Within GGA-PBEsol, YCoGa5 [No. 123] is found to have a volume of 17 Å³/atom.
cubic lead zirconate [No. 221] was studied in r²SCAN, where its volume equals 14 Å³/atom. In the lab, PbZrO3 (Pbam) shows a volume of 14.25 Å³/atom (300 K, diffraction).
Cu3Se2Te [No. 156] (+1% equibiaxial strain in (0001)) was studied in GGA-PBEsol, where its volume equals 21 Å³/atom.
Within PBE+D3(BJ), Zn4SSe2Te [No. 156] is found to have a volume of 23 Å³/atom.
MgIn [P4/mmm] (-1% biaxial strain in the (110) plane) was studied in PET-OMat-S (machine-learned potential) (remark: doubtful: it relaxed to a cell whose proportions differ from the given one's by over 8%), where its volume equals 23 Å³/atom. Experimentally, unstrained MgIn (P4/mmm) has a volume of 23.03 Å³/atom (diffraction).
Zn4Si3GeN8 [P1] was studied in r²SCAN, where its volume equals 11 Å³/atom.
ideal β-cristobalite GeO2 [Fd-3m] was studied in PET-OMAD-S+D3(BJ) (machine-learned potential), where its volume equals 21 Å³/atom. Measurements on GeO2 (P42/mnm) find a volume of 9.26 Å³/atom (diffraction).
Within GGA-PBEsol, HfZrNbN3 [No. 44] is found to have a volume of 11 Å³/atom.
Within r²SCAN, L12 lanthanum tristannide [No. 221] is found to have a volume of 28 Å³/atom. In the lab, it shows a volume of 27.17 Å³/atom (diffraction).
Within SevenNet-0+D3(BJ) (machine-learned potential), monoclinic zirconia [No. 14] is found to have a volume of 12 Å³/atom. Measurements on it find a volume of 11.88 Å³/atom (diffraction).
GeScInSe4 [No. 119] (under uniaxial strain of -2% in the [001] direction) was studied in MACE-MPA-0 (machine-learned potential), where its volume equals 24 Å³/atom.
K2SeBr6 [Fm-3m] (-1% biaxial strain in the (001) plane) was studied in GGA-PBEsol, where its volume equals 31 Å³/atom. Experimentally, unstrained K2SeBr6 (Fm-3m) has a volume of 30.91 Å³/atom (diffraction).
ordered Mg0.8Cd0.2S [No. 119] was studied in vdW-DF-C09, where its volume equals 23 Å³/atom.
Within WC, InAlSe3 [No. 148] is found to have a volume of 23 Å³/atom.
Hg2ZnTe3 [No. 44] was studied in r²SCAN, where its volume equals 33 Å³/atom.
Within GGA-PBEsol, HfGeSi4N8 [Pm] is found to have a volume of 12 Å³/atom.
Hf2Mo2CN3 [No. 187] (under uniaxial strain of +1.5% in the [11-20] direction) was studied in PET-MAD-S 1.6 (machine-learned potential), where its volume equals 11 Å³/atom.
Within GGA-PBE, NbP [I41md] is found to have a volume of 16 Å³/atom.
Within WC, YNi2Ge2 [No. 139] is found to have a volume of 16 Å³/atom.
rutile titanium dioxide was studied in GGA-PBE, where its volume equals 11 Å³/atom. As measured, it has a volume of 10.41 Å³/atom (diffraction).
Within PET-OMAD-S (machine-learned potential), GeSi2 [Imm2] (at 0.5 GPa) is found to have a volume of 21 Å³/atom.
Ga3PO7 [No. 160] (+1% equibiaxial strain in (0001)) was studied in GGA-PBE, where its volume equals 12 Å³/atom. Experimentally, unstrained Ga3PO7 (R3m) has a volume of 11.06 Å³/atom (293 K, diffraction).
LaBiAl2O6 [No. 121] was studied in GGA-PBE, where its volume equals 11 Å³/atom.
Within SevenNet-0 (machine-learned potential), Ag2HgSiTe4 [No. 121] is found to have a volume of 33 Å³/atom.
Within DFT-LDA, AgSe [F-43m] is found to have a volume of 24 Å³/atom.
Within PBE+U, V3SbO6 [No. 146] is found to have a volume of 12 Å³/atom.
Within GFN1-xTB (tight binding), In6PAs4Sb [P3m1] (+2.4% uniaxial strain along [0001]) is found to have a volume of 29 Å³/atom.
BaSnO2 [P4mm] was studied in rev-vdW-DF2, where its volume equals 18 Å³/atom.
ReSSe [R3m] was studied in r²SCAN+D3(BJ) (remark: doubtful), where its volume equals 19 Å³/atom.
zinc-blende InP [F-43m] (-1% biaxial strain in the (001) plane) was studied in GFN1-xTB (tight binding), where its volume equals 26 Å³/atom. As measured, unstrained InP (F-43m) has a volume of 25.41 Å³/atom (diffraction).
Within DFT-LDA, B1 hafnium nitride (-1.5% equibiaxial strain in (001)) is found to have a volume of 11 Å³/atom. As measured, unstrained HfN (Fm-3m) has a volume of 11.53 Å³/atom (diffraction).
CsScPBr [R3m] was studied in MACE-MPA-0 (machine-learned potential), where its volume equals 31 Å³/atom.